Computed values

With PBE+D3(BJ), we obtain for a sheet of Cd₂HgCl₆ in C2/m (2-layer slab) a conduction band minimum below the vacuum level of 4.93 eV.
With DFT (PBEsol), we obtain for a (1 1 1) slab of cubic argentous oxide in Pn3̄m (10.9 Å slab) a conduction band minimum below the vacuum level of 4.64 eV.
Calculations on a (112̄0) slab of PbSnSeTe in R3m (6.7 Å slab) with LAK yield a conduction band minimum below the vacuum level of 3.93 eV.
Calculations on a sheet of HfSSe in P3m1 (4-layer slab) with DFT-LDA (remark: doubtful) yield a conduction band minimum below the vacuum level of 5.37 eV.
With DFT (PBE), we obtain for a (0 1 0) slab of hafnium zirconate in Pmmn (7.2 Å slab) a conduction band minimum below the vacuum level of 2.32 eV.
With DFT (PBEsol), we obtain for a (1 0 0) slab of BAlN₂ in Pmn2₁ (12.7 Å slab) a conduction band minimum below the vacuum level of 2.25 eV.
Calculations on a (0 1 0) slab of GaAlAs₂ in Cm (8.0 Å slab) with DFT (PBEsol) yield a conduction band minimum below the vacuum level of 3.88 eV.
Calculations on a (0 0 1) slab of α-cristobalite silicon dioxide (8.6 Å slab) with HSE06@PBE yield a conduction band minimum below the vacuum level of 3.71 eV. When SiO2 (amorphous) is measured, the electron affinity is 0.9 eV (300 K, approximate).
With vdW-DF, we obtain for the (110) surface of rock-salt SrTe in Fm-3m (9.4 Å film) a conduction band minimum below the vacuum level of 1.92 eV. When SrTe (Fm-3m) is measured, the electron affinity is 2.4 eV (temperature dependence of conductivity and thermionic emission).
Calculations on a (010) film of InGaAlAs₃ (~10 Å thick ({100} of the parent tetragonal lattice)) with DFT (r2SCAN) yield a conduction band minimum below the vacuum level of 4.15 eV.
Calculations on a (1 0 0) slab of Pb₂SSe in Pmn2₁ (4.3 Å slab) with hybrid DFT (HSE06) yield a conduction band minimum below the vacuum level of 2.97 eV.
Calculations on a sheet of SnGeBi₄Se₈ in Cm (number of layers: 1) with hybrid DFT (HSE06) (remark: doubtful) yield a conduction band minimum below the vacuum level of 5.65 eV.
Calculations on a (1 1 0) slab of chalcopyrite silver indium diselenide in I4̄2d (6.4 Å slab) with HSEsol yield a conduction band minimum below the vacuum level of 4.11 eV.
Calculations on a (1 0 0) slab of LaTi₂TaO₈ in I4̄m2 (3.5 Å slab) with PW91 yield a conduction band minimum below the vacuum level of 4.15 eV.
Calculations on a (1 0 0) slab of InAl₂P₂As in Imm2 (4.0 Å slab) with DFT (PBEsol) yield a conduction band minimum below the vacuum level of 3.76 eV.
Calculations on a sheet of Sb4Se3Te3 in Cm (3 layers) with HSE06@PBE (remark: doubtful) yield a conduction band minimum below the vacuum level of 4.19 eV.